{"formula": "Ti₅Rh₄Pd", "sg": "P4/mmm", "xc": "PBEsol", "density of states within about 0.2 eV of the Fermi level [states/eV per atom]": 1.233, "shear modulus (Hill average) [GPa]": 51.56, "Young's modulus (Hill average) [GPa]": 142.4, "elastic constant C11 [GPa]": 273.1, "elastic constant C12 [GPa]": 139.7, "elastic constant C13 [GPa]": 177.7}
{"formula": "TaPt₃S₄Se₄", "sg": "P3m1", "case": "neutral Pt vacancy (site 1 of 3), supercell of 36 atoms", "xc": "HSE06+D3(BJ)", "density of states within about 0.4 eV of the Fermi level [states/eV per atom]": 0.318}
{"formula": "TiNb", "sg": "P4/nmm", "xc": "PBEsol", "density of states within about 0.2 eV of the Fermi level [states/eV per atom]": 1.671, "mean Fermi velocity [10⁵ m/s]": 3.274}
{"formula": "TaRu₃", "case": "thin (0001)-oriented layer, ≈9 Å thick, Ru → Rh substitution at the outermost Ru sites", "xc": "HSE06", "work function [eV]": 4.13}
{"formula": "TaMo10", "sg": "C2/m", "case": "(110) surface, 4.1 Å film", "xc": "HSE06", "density of states within about 0.2 eV of the Fermi level [states/eV per atom]": 0.565}
{"formula": "PdSe6I2", "sg": "P-1", "case": "sheet, 3 layers", "xc": "PET-OMat-S+D3(BJ) (machine-learned potential)", "cleavage energy [J/m²]": 0.47}
{"formula": "Ti₂PdNi₂(100) surface", "sg": "P4/mbm", "case": "6.7 Å slab", "xc": "PBEsol", "work function [eV]": 3.97}
{"formula": "ZnCdHg2Te4", "sg": "Cm", "xc": "optPBE-vdW", "remark": "doubtful: it includes the strain energy of another functional's geometry", "formation energy [eV per atom]": -0.22}
{"formula": "La6GeTe5", "sg": "C2/m", "case": "Cl substituting for Te (site 3 of 3), 1 in 15", "xc": "r2SCAN", "substitution energy [eV]": 0.20}
{"formula": "CaCuW₂O₈", "sg": "P1̄", "case": "neutral O vacancy (site 3 of 4), supercell of 36 atoms", "xc": "HSE06", "computed gap between filled and empty levels [eV]": 1.537, "net spin moment of the cell [μB]": 1, "largest spin moment on one atom [μB]": 0.757}
{"formula": "RbBiF₆(112̄0) surface", "sg": "R3̄", "case": "7.8 Å slab", "xc": "r2SCAN+SOC", "surface energy [J/m²]": 0.12}
{"formula": "Hf3C2N", "sg": "P-3m1", "xc": "r2SCAN", "density of states within about 0.2 eV of the Fermi level [states/eV per atom]": 0.148}
{"formula": "Sr2CoGe2O7", "sg": "P-421m", "case": "neutral Co-on-Sr antisite, 48-atom cell, from the pure elements", "xc": "r2SCAN+rVV10", "remark": "doubtful: it includes the strain energy of another functional's geometry", "formation energy [eV]": 6.88}
{"formula": "ZnSiO₃", "sg": "R3m", "case": "substitutional In on the Zn site, on 1 of 7 sublattice sites", "xc": "r2SCAN", "computed widest gap near the Fermi level [eV]": 2.637, "computed gap between filled and empty levels [eV]": 0.000}
{"formula": "AgCu5", "sg": "Amm2", "case": "(110) surface, 5.5 Å film", "xc": "PBEsol", "work function [eV]": 4.60}
{"formula": "Hf₂Zr₄S₃", "sg": "P1̄", "xc": "PBEsol", "density of states within about 0.4 eV of the Fermi level [states/eV per atom]": 0.488, "shear modulus (Hill average) [GPa]": 52.40, "Young's modulus (Hill average) [GPa]": 139.0, "highest zone-centre vibration of the computed cell [cm⁻¹]": 377.7, "energy of mixing from Zr2S and Hf2S in the P-3m1 structure [meV/atom]": 1.753, "Poisson's ratio (Hill average)": 0.327}
{"formula": "Y₃NiZn₂Al₃", "sg": "P6̄2m", "xc": "BEEF-vdW", "density of states within about 0.4 eV of the Fermi level [states/eV per atom]": 0.660}
{"formula": "CsLiCdO₂(010) surface", "sg": "P1̄", "case": "22.5 Å slab", "xc": "BLYP+D3(BJ)", "remark": "doubtful: it includes the strain energy of another functional's geometry", "surface energy [J/m²]": 0.92}
{"formula": "SrV₂O₆(001) surface", "sg": "C2/c", "case": "8.4 Å slab", "xc": "vdW-DF2", "remark": "doubtful: it includes the strain energy of another functional's geometry", "surface energy [J/m²]": 0.45}
{"formula": "Ca₂Pt₂In", "sg": "C2/c", "xc": "r2SCAN", "volume [Å³ per atom]": 22.6}
{"formula": "SrRuIrO₆", "sg": "P312", "case": "neutral interstitial F, supercell of 27 atoms", "xc": "r2SCAN+D3(BJ)", "remark": "doubtful", "net spin moment of the cell [μB]": 2.001, "largest spin moment on one atom [μB]": 1.346}
{"formula": "YPdAl5", "sg": "P4/mmm", "case": "neutral N interstitial, 28-atom cell", "xc": "r2SCAN", "density of states within about 0.4 eV of the Fermi level [states/eV per atom]": 0.268}
{"formula": "Ba₂GaAsP", "sg": "Pmmn", "case": "neutral As self-interstitial, supercell of 30 atoms", "xc": "HSE12s", "density of states within about 0.4 eV of the Fermi level [states/eV per atom]": 0.269}
{"formula": "H₃OBr", "case": "two-dimensional (2D) nanosheet", "xc": "r2SCAN", "remark": "doubtful", "electron affinity [eV]": 2.06}
{"formula": "Sn4PtSe10", "sg": "P-3m1", "case": "neutral Se vacancy (site 4 of 5), 45-atom cell, from the pure elements", "xc": "rVV10", "formation energy [eV]": 1.82}
{"formula": "Sc₂Ni₂Se₇", "sg": "Fd3̄m", "xc": "LDA", "density of states within about 0.4 eV of the Fermi level [states/eV per atom]": 0.426}
{"formula": "SrTiO3", "sg": "R-3", "case": "(10-11) surface, 17.8 Å film", "measured": "SrTiO3 (cubic perovskite, Pm-3m): ionisation energy 7.5 eV ((001) face, photoelectron spectroscopy)", "xc": "PBEsol+U", "ionization energy [eV]": 4.17}
{"formula": "SrTi₂Nb₂O₆", "sg": "P4/mmm", "xc": "r2SCAN", "lattice constant a [Å]": 4.078, "lattice constant c [Å]": 8.075}
{"formula": "WTiO4", "sg": "I41md", "case": "(110) surface, 4.7 Å film", "xc": "HSE06", "remark": "doubtful: it includes the strain energy of another functional's geometry", "surface energy [J/m²]": 1.03}
{"formula": "Ca2Pd3Sb2", "sg": "C2/m", "case": "(100) surface, 9.9 Å film", "xc": "MS-PBEl", "computed band gap [eV]": 0.00}
{"formula": "TaNb₂Si₆", "sg": "C222", "xc": "OFR2", "formation energy [eV per atom]": -0.50}
{"formula": "RhPt₃Pd₃", "sg": "R3̄", "xc": "r2SCAN", "volume [Å³ per atom]": 14.9}